Calculated properties

formula & symmetry & method & average volume per atom [Å^3/atom] & observed \\
\hline
Ti$_{7}$Tc$_{3}$O$_{20}$ & #109 & r2SCAN+U & 10.7 & - \\
LaYGa2O6 & Fddd & r²SCAN & 13.0 & - \\
Ti$_{5}$CN$_{4}$ & #87 & r²SCAN & 9.6 & - \\
BaNi$_{2}$SiO$_{6}$ & #8 & r2SCAN+U & 12.6 & - \\
In$_{2}$GeS$_{5}$ & #70 & r2SCAN+rVV10 & 22.7 & - \\
Zn2MnSnO6 & P-1 & r2SCAN+U+rVV10 & 11.0 & - \\
LaInGa$_{2}$O$_{6}$ & #15 & r2SCAN+rVV10 & 13.2 & - \\
FeMoO4 & #113 & r2SCAN+U & 10.9 & - \\
Fe$_{8}$GaGe$_{2}$ & #71 & r²SCAN & 12.8 & - \\
Ag$_{2}$Ir$_{2}$O$_{5}$ & #166 & r²SCAN & 12.9 & - \\
Ti$_{2}$VSiP$_{5}$ & #14 & r2SCAN+rVV10 & 13.7 & - \\
PtSb$_{2}$S$_{4}$ & #12 & r2SCAN+rVV10 & 25.1 & - \\
Cu$_{5}$Si$_{2}$S & #11 & r²SCAN & 14.0 & - \\
Zr$_{3}$N & #62 & r²SCAN & 18.3 & - \\
Zn3O2Te & I4/mmm & r2SCAN+rVV10 & 14.3 & - \\
Zr3N4 & Cmcm & r²SCAN & 12.3 & Zr3N4 (I-43d): volume = 10.94 Å³/atom (diffraction) \\
BaCu$_{3}$PSe$_{5}$ & #1 & r²SCAN & 24.0 & - \\
SrVO$_{3}$F & #11 & r²SCAN & 15.1 & - \\
In8C & Pma2 & r²SCAN & 24.7 & - \\
RuO$_{2}$ & #136 & GGA-PBEsol & 10.3 & volume = 10.45 Å³/atom (diffraction) \\
Ba2NbMoO6 & Pm-3m & r²SCAN & 13.7 & - \\
Mg$_{4}$In$_{14}$Sb$_{17}$ & #8 & r2SCAN+rVV10 & 33.9 & - \\
Ga2C & P-1 & r²SCAN & 16.9 & - \\
WSbO5 & P21/c & r2SCAN+rVV10 & 12.4 & - \\